- CMn3N2Ti9 [No. 164]: HSE06 hybrid DFT volume per atom 14.2 Å^3/atom
- Co4MoTa [No. 164]: PET-OMat-S (machine-learned potential) volume per atom 12.3 Å^3/atom
- Hf2TiVO8 [Pmm2]: r2SCAN meta-GGA volume per atom 12.5 Å^3/atom
- FeRhTi4 [No. 123]: OFR2 volume per atom 14.4 Å^3/atom
- AlBaO6Ti2 [No. 8], uniaxially strained by -1% along [001]: r2SCAN meta-GGA volume per atom 11.1 Å^3/atom
- Al4As3Ga2P3 [No. 156]: PBEsol+D3(BJ) volume per atom 21.4 Å^3/atom
- KGaSiS4 [C2]: r2SCAN meta-GGA volume per atom 25.7 Å^3/atom
- AlFe2Mn [No. 123]: r2SCAN meta-GGA (remark: doubtful) volume per atom 12.6 Å^3/atom
- In7Pb5 [No. 25], +0.75% equibiaxial strain in (001): HISS volume per atom 28.6 Å^3/atom
- AgAl8IrNi2Rh4 [No. 44]: DFT (PBEsol) volume per atom 13.3 Å^3/atom
- NaCl-type barium sulfide, +0.8% equibiaxial strain in (111): mBEEF volume per atom 33.8 Å^3/atom; vs measured: unstrained BaS (Fm-3m): volume = 32.58 Å³/atom (diffraction)
- CoCuW [No. 107]: PET-OMat-S (machine-learned potential) volume per atom 12.8 Å^3/atom
- C12H10Cl2HgN2O4 [No. 2], at 1.5 GPa: r2SCAN+D3(BJ) volume per atom 10.2 Å^3/atom; vs measured: C12H10Cl2HgN2O4 (P-1) at ambient pressure: volume = 11.63 Å³/atom (298 K, diffraction)
- Sr2GeS3 [C2/c]: HSE06 hybrid DFT volume per atom 25.7 Å^3/atom
- Hg4Se2SnTe3 [No. 166]: r2SCAN meta-GGA volume per atom 27.1 Å^3/atom
- Ga2SiGeO6 [P31m]: TPSS volume per atom 12.4 Å^3/atom